DFT results

In experiments on PbCa3O (Pm-3m), the volume is 22.77 Å³/atom (diffraction). PBEsol predicts that antiperovskite PbCa₃O (Pm3̄m, No. 221) has an atomic volume of 22.1 Å3/atom.

In experiments on In (I4/mmm), the volume is 26.14 Å³/atom (diffraction). LDA predicts that In (Im-3m) has an atomic volume of 24.9 Å3/atom.

PBE predicts that CoMnS (F4̄3m, No. 216) has an atomic volume of 13.5 Å3/atom.

When unstrained AgTaO3 (R3c) is measured, the volume is 12.10 Å³/atom (diffraction). PET-MAD-S 1.6 (machine-learned potential) predicts that silver tantalate (R3̄c, No. 167) (uniaxial strain ∥ [0001]: +0.75%) has an atomic volume of 12.1 Å3/atom.

In the lab, unstrained Li2O (Fm-3m) shows a volume of 8.23 Å³/atom (diffraction). PBEsol gives antifluorite lithium oxide (-1.6% biaxial strain parallel to (111)) an atomic volume of 7.8 Å3/atom.

PBEsol gives AlIn₃As₄ (R3m, No. 160) an atomic volume of 26.8 Å3/atom.

PBEsol predicts that Al₂GaIn₃Sb₆ (P4̄m2, No. 115) (+1% biaxial strain parallel to (001)) has an atomic volume of 32.0 Å3/atom.

rev-vdW-DF2 predicts that W₂STe₃ (P3̄m1, No. 164) has an atomic volume of 23.4 Å3/atom.

In experiments on Ag2O (Pn-3m), the volume is 17.50 Å³/atom (diffraction). PBE gives silver oxide (Fm3̄m, No. 225) an atomic volume of 16.2 Å3/atom.

PET-MAD-S 1.6 (machine-learned potential) predicts that PbCdS2 (Pmn21) (remark: doubtful: it relaxed to a cell whose proportions differ from the given one's by over 8%) has an atomic volume of 25.1 Å3/atom.

r2SCAN gives GeSi₅ (P3m1, No. 156) (pressure: 3 GPa) an atomic volume of 20.0 Å3/atom.

MACE-MPA-0 (machine-learned potential) gives SrMn2As2 (P-3m1) (remark: not the ground state) an atomic volume of 21.5 Å3/atom.

MACE-MPA-0 (machine-learned potential) gives FeTeSe (Pmn2₁, No. 31) an atomic volume of 18.7 Å3/atom.

SevenNet-0 (machine-learned potential) gives PdPtSi₂ (Pmn2₁, No. 31) (-3% biaxial strain parallel to (001)) an atomic volume of 14.9 Å3/atom.

PBE predicts that B2 AlRh (Pm-3m) has an atomic volume of 13.5 Å3/atom.

PBE predicts that Ti₃ZrSi₃Ge (Pm, No. 6) (-1.6% biaxial strain parallel to (001)) has an atomic volume of 15.8 Å3/atom.